DFT (r2SCAN) run on InGa2Sb3 (Imm2) finished: mass density = 5.552 g/cc, average nearest-neighbor distance ⟨d_NN⟩ = 2.684 Å, unit cell dimension a = 4.433 Å, b = 13.30 Å, lattice parameter c = 6.285 Å, average Sb-site bond length (4 nearest neighbors) = 2.719 Å
PW91 run on PbCaF4 (R-3m) finished: CBM effective mass = 0.59 m_0
DFT (PBEsol) run on ordered Sn0.5Si0.5O2 (P2), -0.8% biaxial strain in the (100) plane finished: unit cell dimension a = 5.760 Å, b = 5.234 Å, lattice parameter c = 8.328 Å, mass density = 4.221 g/cc, average nearest-neighbor distance ⟨d_NN⟩ = 1.725 Å, shortest Si–X distance (X in the first shell) = 1.636 Å
SevenNet-l3i5 (machine-learned potential) run on MoS2, sheet, +1.6% biaxial strain in its plane finished: total energy per atom referenced to zero strain = 7.379 meV atom⁻¹, avg. in-plane σ_2D (tension > 0) = 2.430 N/m
hybrid DFT (HSE06) run on AgSbO3 (R-3), on the lattice of KSbO3 finished: calculated lowest direct band-gap energy E_dir = 1.927 eV [experiment: AgSbO3 (Fd-3m): optical gap = 2.3 eV (at room temperature, by spectroscopic ellipsometry, on a polished pressed pellet)]
DFT (PBEsol) run on V2Te3 (R-3), +1% biaxial strain in the (0001) plane finished: magnetization M = 0.80 μB/atom
DFT (PBEsol) run on MnGeN2 (P3m1), +2% biaxial strain in the (0001) plane (remark: not the ground state) finished: magnetization M = 0.71 μB/atom
DFT (PBE) run on ZrN (P63/mmc), +1.5% shear strain between [11-20] and [0001] (remark: doubtful) finished: mean Fermi speed = 4.619 10⁵ m/s
AM05+SOC run on Pb2SbBr (P4/mmm), on the lattice of Pb2SbCl finished: calculated bandgap energy = 0.00 eV
PW91 run on Mg2Pb (Fm-3m) finished: volume per atom = 27.3 A^3/atom [experiment: volume = 26.62 Å³/atom (diffraction)]
DFT (r2SCAN) run on K3P (P63/mmc) finished: mass density = 1.758 g/cc, average nearest-neighbor distance ⟨d_NN⟩ = 3.299 Å, unit cell dimension a = 5.677 Å, lattice parameter c = 10.04 Å, average P-site bond length (11 nearest neighbors) = 3.511 Å [experiment: a = 5.691, c = 10.05 Å (Na3As type)]
DFT (PBEsol) run on ReO3-type FeF3 (Pm-3m) finished: magnetization M = 1.23 μB/atom